Simulation summary

orthorhombic BaCu2Ga5(010) surface (Immm), slab thickness = 7.1 Å | HSE12s | density of states N(E) averaged over approximately EF ± 0.2 eV: 0.301 states/eV per atom
hexagonal magnesium silicide (P-62m) | mTASK | density of states N(E) averaged over approximately EF ± 0.2 eV: 0.091 states/eV per atom
tetragonal RhV(101) surface (P4/mmm), slab thickness = 8.7 Å | GGA-PBEsol | density of states N(E) averaged over approximately EF ± 0.2 eV: 1.241 states/eV per atom
tetragonal Al3Ni2Pd (P4/mmm) | HSE06 | density of states N(E) averaged over approximately EF ± 0.2 eV: 0.287 states/eV per atom
WCoPt2 (I4/mmm), (100) surface, 3.8 Å film | HSE06 | density of states N(E) averaged over approximately EF ± 0.2 eV: 0.413 states/eV per atom | spin polarization near EF: -6.52 % | maximum local spin moment: 2.080 μ_B
hexagonal InSn3 (P63/mmc) | r²SCAN | density of states N(E) averaged over approximately EF ± 0.2 eV: 0.508 states/eV per atom
tetragonal Fe5NiPd3Pt(110) surface (P4mm), slab thickness = 3.7 Å | GGA-PBEsol | density of states N(E) averaged over approximately EF ± 0.2 eV: 1.027 states/eV per atom | spin polarization near EF: -66.64 % | maximum local spin moment: 3.104 μ_B
trigonal In2MgRh3(11-20) surface (P-3m1), slab thickness = 8.9 Å | GGA-PBEsol | density of states N(E) averaged over approximately EF ± 0.2 eV: 0.553 states/eV per atom
tetragonal CuOPU (P4/nmm) | GGA-PBEsol | density of states N(E) averaged over approximately EF ± 0.2 eV: 1.227 states/eV per atom | spin polarization near EF: 92.21 % | maximum local spin moment: 1.523 μ_B [measured: ordered moment 2.42 μB (for U, 2 K, neutron powder diffraction)]
cubic Hf3Si(111) surface (Pm-3m), slab thickness = 4.9 Å | r2SCAN+SOC | density of states N(E) averaged over approximately EF ± 0.2 eV: 1.395 states/eV per atom
orthorhombic Bi2Ti(100) surface (Fddd), slab thickness = 5.7 Å | GGA-PBEsol | density of states N(E) averaged over approximately EF ± 0.2 eV: 0.741 states/eV per atom
tetragonal Ge2La2NSc2(100) surface (I4/mmm), slab thickness = 6.5 Å | GGA-PBEsol | density of states N(E) averaged over approximately EF ± 0.2 eV: 0.998 states/eV per atom
tetragonal GaNb4Sb2(101) surface (I4/mcm), slab thickness = 11.2 Å | HISS | density of states N(E) averaged over approximately EF ± 0.2 eV: 0.377 states/eV per atom
rhombohedral Co3Ni3Pd2(11-20) surface (R3m), slab thickness = 6.4 Å | N12 | density of states N(E) averaged over approximately EF ± 0.2 eV: 1.361 states/eV per atom | spin polarization near EF: -72.69 % | maximum local spin moment: 1.820 μ_B
tetragonal BiO2Sc2 (I4/mmm) | HSE12 | density of states N(E) averaged over approximately EF ± 0.2 eV: 0.094 states/eV per atom
tetragonal CaScSe2(110) surface (P4/mmm), slab thickness = 8.4 Å | r²SCAN | density of states N(E) averaged over approximately EF ± 0.2 eV: 0.345 states/eV per atom
Pt2GeSn (Pmmn) | r²SCAN | density of states N(E) averaged over approximately EF ± 0.2 eV: 0.340 states/eV per atom
tetragonal Al3Fe2Mn(101) surface (P4/mmm), slab thickness = 10.8 Å | GGA-PBEsol | density of states N(E) averaged over approximately EF ± 0.2 eV: 0.770 states/eV per atom | maximum local spin moment: 2.576 μ_B
Ba2La4Sb3O2 (I4/mmm), (101) surface, 14.5 Å film | WC | density of states N(E) averaged over approximately EF ± 0.2 eV: 0.580 states/eV per atom
WPt4 (I4/m), (110) surface, 4.4 Å film | GGA-PBEsol | density of states N(E) averaged over approximately EF ± 0.2 eV: 1.097 states/eV per atom
tetragonal CoP2SrV(100) surface (I-4m2), slab thickness = 3.8 Å | r²SCAN | density of states N(E) averaged over approximately EF ± 0.2 eV: 0.319 states/eV per atom | spin polarization near EF: -39.57 % | maximum local spin moment: 2.020 μ_B
TiNbV (P4/nmm), (110) surface, 8.9 Å film | HSE12s | density of states N(E) averaged over approximately EF ± 0.2 eV: 1.176 states/eV per atom
cubic IrMnTiZn(110) surface (F-43m), slab thickness = 4.2 Å | PBEsol+SOC (remark: doubtful) | density of states N(E) averaged over approximately EF ± 0.2 eV: 0.897 states/eV per atom | maximum local spin moment: 3.469 μ_B | largest single-atom μ_orb (magnitude): 0.066 μ_B
tetragonal CGe4Sn (I-4m2) | PBEsol+D3(BJ) | density of states N(E) averaged over approximately EF ± 0.2 eV: 0.217 states/eV per atom